Calculated properties

Crystal	Space group	Case	Theory	Remark	Formation energy [eV per atom]	lab value
tetragonal AgCuIn2Te4	I-42m	-	DFT-HSE06	-	-0.4	-
tetragonal CsKPdH4	I-4m2	-	DFT-PBEsol	-	-0.3	-
rhombohedral SrBi2ZrO6	R3	-	MS2	doubtful: it includes the strain energy of another functional's geometry	-2.2	-
Cs2Pd3S4	Fmmm	-	DFT-HSE06	doubtful: it includes the strain energy of another functional's geometry	-0.9	-
rhombohedral ZrTi6N7	R-3m	-	DFT-r2SCAN	doubtful: it includes the strain energy of another functional's geometry	-1.9	-
trigonal Hf2TaS4Se2	P-3m1	-	MS1	doubtful: it includes the strain energy of another functional's geometry	-1.3	-
SnCdHg2S4	I-4	-	DFT-HSE06	-	-0.3	-
monoclinic ordered Cd0.25Mg0.375Hg0.125Zn0.25S	C2	-	DFT-PBEsol	-	-0.9	-
orthorhombic Mg3Sn5O8	Cmm2	2D slab, 1-layer slab	DFT (LDA)	doubtful: it includes the strain energy of another functional's geometry	-1.8	-
Ag7Cu2	R-3	-	DFT-r2SCAN	-	0.1	-
HfZr2Ga2	P4/mbm	-	DFT (LDA)	doubtful: it includes the strain energy of another functional's geometry	-0.6	-
orthorhombic LaPdSi2	Cmcm	-	PET-OMat-S (machine-learned potential)	-	-0.9	-
monoclinic Ga2AlAsTe3	Cm	-	rSCAN	doubtful: it includes the strain energy of another functional's geometry	-0.5	-
tetragonal BaSrAgSbO6	I-4	-	DFT-r2SCAN	-	-1.9	-
CuAl2O4	Fd-3m	-	AM05	doubtful: it includes the strain energy of another functional's geometry	-2.2	formation enthalpy = -1824 kJ/mol (powder, DSC of the reaction with CO)
monoclinic ordered NbMoS1.5Se2.5	Cm	-	rVV10	-	-0.8	-